Compound; Symmetry; System; lab value; Functional; Result
Pt3Pd3GeSi2; P-62m; -; -; PET-OMat-S (machine-learned potential); bulk modulus B 180 GPa
In₄P₃N; P4̄3m; +1.6% biaxial (001) strain at constant perpendicular cell length; -; MACE-MPA-0 (machine-learned potential); "E_strained − E_unstrained 5.745 meV per atom; average in-plane stress (tensile positive) 2.414 GPa"
TiRuFe₂O₆ (titanium ruthenium iron oxide); R3; -; -; PET-OMat-S (machine-learned potential); mean atomic volume 10.7 Å3/atom
intermetallic RuAl₅; R3̄c; -; -; DFT (r2SCAN); near-Fermi-level density of states (DOS, window half-width ≈ 0.4 eV) 0.420 states/eV per atom
SbNbO₄; Cmmm; -; -; PET-OMat-S (machine-learned potential); frequency of the lowest Γ-point optical mode (negative values denote imaginary frequencies) -208.1 1/cm
Na2BiSbO6; R3; -1% biaxial strain in the (0001) plane; -; DFT (PBE); calculated Eg (direct) 1.721 eV
CrF₂ (chromous fluoride); P2₁/c; +2.4% biaxial (100) strain at constant perpendicular cell length; CrF2 (P21/c): ordered moment 3.6 μB (for Cr, give or take 0.2, at 1.9 K, by neutron diffraction, on a powder); r2SCAN0; maximum local spin moment 3.789 μB
Na₃Sb (trisodium antimonide); Pmm2; -; -; DFT (LDA); "near-Fermi-level density of states (DOS, window half-width ≈ 0.2 eV) 0.256 states/eV per atom; average Fermi velocity 6.770 10⁵ m/s"